According to r2SCAN+SOC, a Pb atom occupying a Bi lattice site (Pb_Bi) in AsBiSc2Zr2 (I4mm) (substituted fraction x = 1/5) has a density of states within about 0.4 eV of the Fermi level of 0.847 states/eV per atom. According to DD-PBE0, a Cd atom occupying a Zn lattice site (Cd_Zn) (site 4 of 4) in MgO3Zn2 (Pm) (substituted fraction x = 1/16) has a calculated widest gap near the Fermi level of 3.867 eV and a calculated gap between filled and empty levels of 3.867 eV. Experimentally, MgO3Zn2 (alloy, P63mc) has a band gap of 3.99 eV (film, optical transmission). At the hybrid DFT (HSE06) level, a Re atom occupying an Y lattice site (Re_Y) in AlB2-type yttrium disilicide (12.5% Re-doped) shows a density of states within about 0.4 eV of the Fermi level of 0.320 states/eV per atom. According to HSEsol, Cu3FrS2 (P-3m1) has a calculated widest gap near the Fermi level of 2.644 eV and a calculated gap between filled and empty levels of 2.644 eV. At the DFT (r2SCAN) level, a Ta atom occupying a vanadium lattice site (Ta_V) in CrV3Zr2 (R-3m) (substituted fraction x = 1/12) shows a substitution energy of 0.11 eV. At the DFT (PBEsol) level, a Te atom occupying an As lattice site (Te_As) (site 3 of 3) in Al6As5Sb (P-4m2) (substituted fraction x = 1/20) shows a substitution energy of 1.01 eV. According to DFT (PBEsol), a neutral missing B atom (V_B) (site 2 of 6) in AsB8N3P4 (Pmm2) (pure-element reservoirs, 64-atom supercell) has a formation energy of 1.85 eV. According to DFT (r2SCAN), CoCuAu2In2 (C2/m) has a density of 11.04 g/cm³, a mean distance to the nearest neighbour of 2.585 Å, a mean distance from Cu to its 10 nearest neighbours of 2.674 Å and a mean distance from Co to its 10 nearest neighbours of 2.674 Å. According to HISS, the (100) facet of Al2SSe2 (Imm2) (11.4 Å slab) has an electron affinity of 3.57 eV. According to DFT (PBEsol), the (100) facet of GaIn4N5 (Imm2) (5.2 Å slab) has an ionization potential of 5.20 eV. At the rev-vdW-DF2 level, a neutral missing Ge atom (V_Ge) (site 9 of 14) in Ge14SiSn (R3m) (pure-element reservoirs, 48-atom supercell) (remark: doubtful: it includes the strain energy of another functional's geometry) shows a formation energy of 1.45 eV. At the PET-OMat-S (machine-learned potential) level, InZn12 (I4/mmm) (remark: doubtful: it relaxed to a cell whose proportions differ from the given one's by over 8%) shows a formation energy of 0.05 eV per atom. According to DFT (PBEsol), Ge2N4Sn (R3m) has a mean electron effective mass of 0.15 electron masses. At the HISS level, the (10-10) facet of HfN (hafnium(III) nitride) (P63/mmc) (10.8 Å slab) (remark: doubtful: it includes the strain energy of another functional's geometry) shows a surface energy of 2.24 J/m². At the DFT (PBEsol) level, the (100) facet of Cu4MnS5 (I-4) (4.0 Å slab) shows a net magnetic moment of 0.17 μB per atom. At the rev-vdW-DF2 level, S2Se2VZr (P2/m) shows a formation energy of -1.12 eV per atom.